rhombohedral TlGaSeTe [R3m, No. 160], 2D sheet, 1L nanosheet by LDA => calculated band gap 1.16 eV
trigonal ordered Sc₀.₅Ga₀.₅N(112̄0) slab [P3m1, No. 156], 8.4 Å thin film by PBEsol => electron affinity 2.54 eV
Al2AsSb [R3m], (11-20) surface, 10.5 Å film by LDA (remark: doubtful: it includes the strain energy of another functional's geometry) => surface energy 0.77 J/m²
rhombohedral GaAl₄As₄Sb(112̄0) slab [R3m, No. 160], 8.3 Å thin film by optB88-vdW => ionization potential 5.17 eV
SnSi3 [R3m], Ge substituting for Si (next to 3 Si and 1 Sn), 1 in 21 by MS2 (remark: doubtful: it includes the strain energy of another functional's geometry) => substitution energy -0.14 eV
orthorhombic Li₂AgSb(100) slab [Cmcm, No. 63], 4.0 Å thin film by revPBE+D3(BJ) (remark: doubtful: it includes the strain energy of another functional's geometry) => surface energy 0.84 J/m²
trigonal ordered Mg₀.₅Zn₀.₅O(112̄0) slab [P3m1, No. 156], 8.2 Å thin film by PBE => electron affinity 3.67 eV
monoclinic ZrPt₃Si₄ [Pm, No. 6], neutral V_Pt defect (site 1 of 3), relative to the pure elements, supercell of 32 atoms by r2SCAN+D3(BJ) => formation energy 1.42 eV
argutite (GeO₂), neutral V_Ge defect, 24-atom supercell by PBE => mean outward shift of the defect site's first shell of neighbours 0.085 Å, largest shift of a host atom 0.108 Å
tetragonal Ta₂Co(101) slab [I4/mcm, No. 140], 5.8 Å thin film by PBE => work function 4.21 eV
orthorhombic PbGe₇ [Pmm2, No. 25], Sb_Ge defect (site 4 of 5), 1 out of 28 by PET-MAD-S 1.6 (machine-learned potential) => substitution energy 0.28 eV
MoGeSi [I4mm], neutral Mo-on-Si antisite, 27-atom cell, from the pure elements by PBE => formation energy 3.11 eV
cubic Ba₄Bi₃ [I4̄3d, No. 220], Sb_Bi defect, 1 out of 12 by TPSS (remark: doubtful) => density of states within about 0.4 eV of the Fermi level 0.624 states/eV per atom
anatase-type SnO2 [I41/amd], (110) surface, 4.3 Å film by rigid-ion Morse (force field) => surface energy 2.42 J/m²
orthorhombic AlNbO₄(010) slab [Pnc2, No. 30], 4.6 Å thin film by PBEsol => surface energy 1.20 J/m²
rhombohedral RuCo₂Ni₂ [R3̄m, No. 166] by AM05 => density of states within about 0.4 eV of the Fermi level 1.371 states/eV per atom, spin polarisation near the Fermi level -35.21 %, largest spin moment on one atom 1.660 μB
NiO [R-3m], neutral H interstitial, 28-atom cell by PW91 (remark: doubtful: the moment doesn't fit the electron count, so bands are partly filled on this k-mesh) => calculated widest gap near the Fermi level 0.672 eV, calculated gap between filled and empty levels 0.000 eV [experimental value: undoped NiO (R-3m): band gap = 4.0 eV (powder, O K-edge x-ray emission and absorption)]
Cs2BrCl [P4/mmm] by revPBE+D3 => energy of mixing from CsBr and CsCl in the Pm-3m structure 11.04 meV/atom
NiAs-type ZrTe, Pb_Zr defect, 1 out of 18 by PBEsol => density of states within about 0.4 eV of the Fermi level 0.496 states/eV per atom
trigonal Zn₃SSeTe [P3m1, No. 156] by PBE0@PBE => calculated widest gap near the Fermi level 1.867 eV, calculated gap between filled and empty levels 1.867 eV
triclinic GaBAl₆P₈ [P1, No. 1] by r²SCAN (remark: doubtful) => mean electron effective mass 0.51 electron masses
ordered Cd₀.₅Hg₀.₅Te, slab model of the (112̄0) surface, ~9 Å thick ({110} of the parent cubic lattice) by PBEsol => electron affinity 4.14 eV
RhAl, slab model of the (110) surface, approximately 8 Å thick by LDA => density of states within about 0.2 eV of the Fermi level 0.403 states/eV per atom
monoclinic ordered Hf₀.₅Zr₀.₅Se₂ [C2/m, No. 12], 2D sheet, 4 ML by PET-OMat-S+D3(BJ) (machine-learned potential) => cleavage energy 0.47 J/m²